DFT results

We ran GW (G0W0@r2SCAN) on Ba3CaMg5Bi6 (space group P31m) (start: r²SCAN) and found that its theoretical band gap is 1.42 eV. When V3Ta3Ti2O16 (space group P1, triclinic) is calculated with DFT (r2SCAN) (remark: the magnetic order is undecided), the net moment is 0.00 μB per atom. We ran Boltzmann equation in PET-MAD, on a structure that the potential relaxed and DFT didn't on LaMoN3 (space group C2/c) (temperature: 300) and found that its share of the lattice thermal conductivity that is tunnelling between modes at 300 K by the Boltzmann equation in a learned potential is 50.21 %, its share of the heat-carrying phonons' scattering that is by four-phonon collisions at 300 K by the Boltzmann equation in a learned potential is 12.9 %, its free path beyond which half of the heat is carried at 300 K by the Boltzmann equation in a learned potential is 1.6 nm, its lattice thermal conductivity along a at 300 K by the Boltzmann equation in a learned potential is 0.77 W/(m K), its lattice thermal conductivity along b at 300 K by the Boltzmann equation in a learned potential is 0.66 W/(m K) and its lattice thermal conductivity along c at 300 K by the Boltzmann equation in a learned potential is 1.04 W/(m K). We ran DFT (r2SCAN) on HfZrSe2 (space group P-6m2) and found that its energy of formation is -1.44 eV per atom. When Te9S (space group P3121, trigonal) is calculated with DFT (r2SCAN), the volume is 35.3 Å³ per atom. We ran DFT (r2SCAN) on HfO2 (space group Pbca, orthorhombic) (temperature: 300) and found that its lattice thermal conductivity in its best direction at 300 K by the Boltzmann equation in r2SCAN is 11.66 W/(m K), its mean lattice thermal conductivity with one isotope of each element at 300 K by the Boltzmann equation in r2SCAN is 10.86 W/(m K), its share of the heat-carrying phonons' scattering that is by four-phonon collisions at 300 K by the Boltzmann equation in r2SCAN is 3.4 %, its free path beyond which half of the heat is carried at 300 K by the Boltzmann equation in r2SCAN is 41.8 nm, its lattice thermal conductivity along a at 300 K by the Boltzmann equation in r2SCAN is 9.90 W/(m K) and its lattice thermal conductivity along b at 300 K by the Boltzmann equation in r2SCAN is 11.66 W/(m K). In experiments on HfO2 (phase not stated), the thermal conductivity is 1.7 W/(m K). When HgTe2 (space group P-421m) is calculated with r2SCAN+rVV10, the energy of formation is -0.09 eV per atom. When V2O4F (space group C2/m, monoclinic) is calculated with r2SCAN+U+rVV10, the energy of formation is -2.34 eV per atom. We ran DFT (r2SCAN) on Be3As2Se2 (space group I41/amd) and found that its bulk modulus is 78 GPa. When TcMo7 (space group Im-3m, cubic) (spin-orbit: if heavy) is calculated with phonons alone in r2SCAN, at 300 K, the phonon-limited resistivity at 300 K is 14.19 μΩ cm and the mean free path of electrons at 300 K in r2SCAN, with any correction for spin-orbit coupling is 6.9 nm. When the Nb2TiC3 (10-12) surface (space group P-3m1, trigonal) is calculated with DFT (r2SCAN), the surface energy is 1.63 J/m². When Cu4GeO4 (space group P42/nmc, tetragonal) is calculated with r2SCAN+U (remark: with a line 98% as strong at 605 cm⁻¹), the frequency of the strongest infrared line is 753 cm⁻¹. When Al2MgS4 (space group Imma, orthorhombic) is calculated with hybrid DFT (HSE06), the theoretical least direct gap is 4.18 eV. As measured, Al2MgS4 (Pnma) has a band gap of 4.14 eV (single crystal, 300 K, optical energy gap). When Sr3AuSi5 (space group P-62m) is calculated with DFT (r2SCAN), the net moment is 0.00 μB per atom. When BaCuTeF (space group P4/nmm) is calculated with r2SCAN+rVV10, the volume is 22.5 Å³ per atom. When Sr3SnS4 (space group Pm-3m) is calculated with hybrid DFT (HSE06), the theoretical band gap is 0.91 eV. When the AuHo (111) surface (space group Cmcm, orthorhombic) is calculated with DFT (r2SCAN), the work function is 3.44 eV. We ran DFT (r2SCAN) on Ga5Mg5SrBa4Na5Se20 (space group I-4, tetragonal) and found that its volume is 27.2 Å³ per atom. When wolframite-type InVO4 (space group P2/c) is calculated with r2SCAN with independent particles and G0W0's gap, the Abbe number is 12.9, the spread of the onset of absorption between polarisations is 0.29 eV, the electronic permittivity by independent particles is 5.74, the limiting solar efficiency of a film 500 nm thick is 3.1 % and the absorption coefficient at 589 nm is 0.00 per μm. When LaCa2N2 (space group P-3m1, trigonal) (spin-orbit: if heavy) is calculated with DFT (r2SCAN), the phonon-limited resistivity at 300 K along the best direction is 11.83 μΩ cm, the ratio of the highest to the lowest resistivity by direction is 49.64, the phonon-limited resistivity at 77 K by Ziman's formula in r2SCAN, with any correction for spin-orbit coupling is 1.60 μΩ cm, the rise of the phonon-limited resistivity with temperature at 300 K in r2SCAN, with any correction for spin-orbit coupling is 0.402 % per K, the Drude lifetime of the electrons at 300 K in r2SCAN, with any correction for spin-orbit coupling is 55.0 fs and the plasma energy in r2SCAN, with any correction for spin-orbit coupling is 2.25 eV. We ran r2SCAN+DMFT at 600 K with a fixed double counting, paramagnetic, with an assumed rate for phonons on Co20V3B6 (space group Fm-3m, cubic) (double counting: fixed, bands: r2scan, kelvin: 600) and found that its resistivity at 600 K by DMFT is 94 μΩ cm. When ZrNaSe2 (space group R-3m, rhombohedral) is calculated with DFT (r2SCAN), the net moment is 0.00 μB per atom. When Lu4Ba3O9 (space group R3, rhombohedral) (temperature: 300) is calculated with Boltzmann equation in PET-MAD, on a structure that the potential relaxed and DFT didn't, the share of the lattice thermal conductivity that is tunnelling between modes at 300 K by the Boltzmann equation in a learned potential is 33.17 %, the share of the heat-carrying phonons' scattering that is by four-phonon collisions at 300 K by the Boltzmann equation in a learned potential is 9.0 %, the free path beyond which half of the heat is carried at 300 K by the Boltzmann equation in a learned potential is 5.2 nm, the lattice thermal conductivity along a at 300 K by the Boltzmann equation in a learned potential is 1.41 W/(m K), the lattice thermal conductivity along b at 300 K by the Boltzmann equation in a learned potential is 1.41 W/(m K) and the lattice thermal conductivity along c at 300 K by the Boltzmann equation in a learned potential is 1.64 W/(m K). When CaThV2O8 (space group I-4m2) is calculated with r2SCAN+U, the lattice thermal conductivity along a at 300 K by the Boltzmann equation in r2SCAN+U is 5.72 W/(m K), the lattice thermal conductivity along b at 300 K by the Boltzmann equation in r2SCAN+U is 5.72 W/(m K), the lattice thermal conductivity along c at 300 K by the Boltzmann equation in r2SCAN+U is 7.09 W/(m K), the lattice thermal conductivity in its best direction at 300 K by the Boltzmann equation in r2SCAN+U is 7.09 W/(m K), the free path beyond which half of the heat is carried at 300 K by the Boltzmann equation in r2SCAN+U is 32.7 nm and the mean lattice thermal conductivity with one isotope of each element at 300 K by the Boltzmann equation in r2SCAN+U is 6.19 W/(m K). We ran Boltzmann equation in PET-MAD, on a structure that the potential relaxed and DFT didn't on BaLaY3Ge3O13 (space group P63) (temperature: 300) and found that its share of the lattice thermal conductivity that is tunnelling between modes at 300 K by the Boltzmann equation in a learned potential is 50.27 %, its share of the heat-carrying phonons' scattering that is by four-phonon collisions at 300 K by the Boltzmann equation in a learned potential is 6.6 %, its free path beyond which half of the heat is carried at 300 K by the Boltzmann equation in a learned potential is 3.6 nm, its lattice thermal conductivity along a at 300 K by the Boltzmann equation in a learned potential is 0.93 W/(m K), its lattice thermal conductivity along b at 300 K by the Boltzmann equation in a learned potential is 0.93 W/(m K) and its lattice thermal conductivity along c at 300 K by the Boltzmann equation in a learned potential is 1.23 W/(m K). We ran DFT (r2SCAN) on GaZn2CuTe4 (space group I-4, tetragonal) (temperature: 300) and found that its lattice thermal conductivity along c at 300 K by the Boltzmann equation in r2SCAN is 11.15 W/(m K). When ZnCu2O4 (space group I41/amd, tetragonal) is calculated with strained cells' levels (r2SCAN, without spin-orbit coupling), the electrons' deformation potential is 2.1 eV. When LiCaBr3Cl2 (space group Ima2) is calculated with HSEsol, the electronic permittivity is 4.15, the lowest optical vibration at Γ is 23 cm⁻¹ and the highest vibration at Γ, with the longitudinal shift is 406 cm⁻¹. When AlAu2CoO4 (space group R-3m, rhombohedral) is calculated with hybrid DFT (HSE06), the theoretical least direct gap is 2.40 eV and the theoretical band gap with spin-orbit coupling is 1.57 eV. When Al4As2S3 (space group Pna21, orthorhombic) is calculated with r2SCAN+rVV10, the energy of formation is -0.94 eV per atom. When AuPdLi2 (space group Fm-3m, cubic) is calculated with DFT (r2SCAN), the volume is 13.6 Å³ per atom. We ran r2SCAN+rVV10 on AlSi2C2N (space group P3m1, trigonal) and found that its volume is 10.3 Å³ per atom.